Compound, Space group, experiment, Theory, Result
rhombohedral Y4ZnInAl2, "R-3m, no. 166", -, DFT (r2SCAN), permittivity at 633 nm (ε1) -1.2; permittivity at 633 nm (ε2) 29
monoclinic CuTaS3, "P21/m, no. 11", "CuTaS3 (Pnma): optical gap = 1.0 eV (roughly, at an unstated temperature, by diffuse reflectance, on a powder)", hybrid DFT (HSE06), calculated band gap 0.84 eV
C13H19N3S2, P-1, -, r²SCAN+rVV10, energy above hull 178 meV/atom; cohesive energy 4.52 eV/atom; density 1.33 g/cm³
tetragonal Ca5Cu2Zn, "I4/mcm, no. 140", -, DFT (r2SCAN), quadrupole coupling size (Zn) 3.63 MHz; highest NQR line (Zn) 1.09 MHz
MnMoO4, I-4, -, r²SCAN+U+rVV10, electron effective mass 3.80 m_e
tetragonal BaZnInSn2, "I-4m2, no. 119", -, DFT (r2SCAN), nearest neighbours (Sn–Sn) 2.88 Å; nearest neighbours (In–Sn) 2.89 Å; nearest neighbours (Zn–Sn) 2.89 Å; nearest neighbours (Ba–Zn) 3.78 Å
trigonal Rb3Ag2FeCl9, "P-3m1, no. 164", -, r²SCAN+U+rVV10, magnetic moment 0.27 μB/atom
TaCo, P63/mmc, -, DFT (r2SCAN), volume 13.9 Å³/atom
orthorhombic LaMgIn, "Imma, no. 74", -, DFT (r2SCAN), interband ε2 (3 eV) 10; interband ε2 (5 eV) 6.6
trigonal TlMnInBr6, "P-31c, no. 163", -, r²SCAN+U+rVV10, electron effective mass 0.94 m_e
thiogallate-type CdAl2Se4, -, -, r²SCAN+rVV10, hole mass (in the ab plane) 1.8 m_e; hole mass (along c) 1.2 m_e
tetragonal Pd15Cu4Ag, "P4/mmm, no. 123", -, DFT (r2SCAN), width of hyperbolic range 0.00 eV; mean interband ε2 from 800 to 2500 nm 35
tetragonal MgPd5Si, "P4/mmm, no. 123", -, DFT (r2SCAN), interband ε2 (3 eV) 12; interband ε2 (5 eV) 4.7
Ti4VMn5, P4/mmm, -, DFT (r2SCAN), magnetisation 0.32 T; spin polarisation at Fermi level -64 %
tetragonal Sr2MgAg4Zn3, "P-4m2, no. 115", -, DFT (r2SCAN), formation energy -0.21 eV/atom
WRu6Al5, Cmmm, -, DFT (r2SCAN), colour CIELAB (L*) 72; colour CIELAB (a*) 0.00; colour CIELAB (b*) -8; colour CIELAB (C*) 8